- SiBr₃At (Pmn2₁): r2SCAN+D3(BJ) mean electron mass 0.80 m_e
- Fe₅Pt₄Ni (P4/mmm), +1.5% axial strain along [001] at fixed cross-section: HSE12s density of states within about 0.2 eV of the Fermi level 0.403 states/eV per atom, spin polarisation near the Fermi level -46.79 %, largest spin moment on one atom 3.560 μB
- anticotunnite Li₂O, under uniaxial strain of +0.75% in the [001] direction: GGA-PBEsol calculated band gap 5.60 eV; vs experimental value: unstrained Li2O (Fm-3m): band gap 8.0 eV
- InAlBP₃ (Imm2): GGA-PBEsol volume 18.6 Å³/atom